{"compound": "GeIn", "space_group": "Pm-3m, #221", "method": "r2SCAN meta-GGA", "theoretical band gap E_g [eV]": 0.0}
{"compound": "LaO2Rb", "space_group": "R-3m, #166", "method": "DFT (PBEsol)", "theoretical band gap E_g [eV]": 3.4}
{"compound": "Al2AsSb", "space_group": "P-4m2", "method": "HSE06 hybrid DFT", "theoretical band gap E_g [eV]": 1.3}
{"compound": "cubic dirubidium selenide", "method": "GW (G0W0 from PBE)", "theoretical band gap E_g [eV]": 3.3}
{"compound": "CdMg2N2", "space_group": "P-3m1, #164", "method": "r2SCAN meta-GGA", "theoretical band gap E_g [eV]": 0.9}
{"compound": "Ga3Ni2", "space_group": "P-3m1, #164", "method": "DFT-LDA", "theoretical band gap E_g [eV]": 0.0}
{"compound": "rock-salt hafnium mononitride", "system": "-2.4% (110) biaxial strain", "method": "r2SCAN meta-GGA", "theoretical band gap E_g [eV]": 0.0, "measured": "unstrained HfN (Fm-3m): band gap = 0 eV (a metal, no gap)"}
{"compound": "AlN2Sc", "space_group": "P-4m2, #115", "method": "PW91+SOC", "theoretical band gap E_g [eV]": 2.2}
{"compound": "In3AlAs4", "space_group": "P-4m2", "method": "HSE06@PBE", "theoretical band gap E_g [eV]": 0.8}
{"compound": "TaTiW2", "space_group": "P4mm, #99", "method": "DFT (PBEsol)", "theoretical band gap E_g [eV]": 0.0}
{"compound": "MgS2TeZn2", "space_group": "P3m1, #156", "method": "DFT (PBE)", "theoretical band gap E_g [eV]": 0.5}
{"compound": "chalcopyrite lithium gallium ditelluride", "method": "HSE06@PBE", "theoretical band gap E_g [eV]": 2.4, "measured": "band gap = 2.31 eV (chalcopyrite)"}
{"compound": "NaCl-type strontium monoselenide", "system": "uniaxial strain ∥ [001]: +1.5%, transverse dimensions constant", "method": "HSE06 hybrid DFT", "theoretical band gap E_g [eV]": 3.0, "measured": "unstrained SrSe (NaCl structure, Fm-3m): band gap = 3.81 eV (2 K, indirect, X-Gamma)"}
{"compound": "GaN2Sc", "space_group": "P3m1, #156", "system": "-3% (0001) biaxial strain", "method": "HSE06 hybrid DFT", "theoretical band gap E_g [eV]": 3.8}
{"compound": "BrIO6Rb2", "space_group": "R3m, #160", "method": "HSE06 hybrid DFT", "theoretical band gap E_g [eV]": 4.3}
{"compound": "B1 rubidium chloride", "method": "PBE0@PBE", "theoretical band gap E_g [eV]": 7.1, "measured": "band gap = 8.3 eV"}